* SnZn3SSe3 (P3m1): MACE-MPA-0 (machine-learned potential) volume 25.5 Å³ per atom
* SnLa₄Se₃ (I4/mmm, tetragonal): MACE-MPA-0 (machine-learned potential) volume 30.3 Å³ per atom
* CaO (P6₃/mmc, hexagonal): r²SCAN volume 13.9 Å³ per atom; vs expt.: CaO (Fm-3m): volume = 13.94 Å³/atom (298 K, diffraction)
* La₂Mg₃Ba (P4/mmm, tetragonal), uniaxial strain ε = -4.5% along [110]: OFR2 volume 32.5 Å³ per atom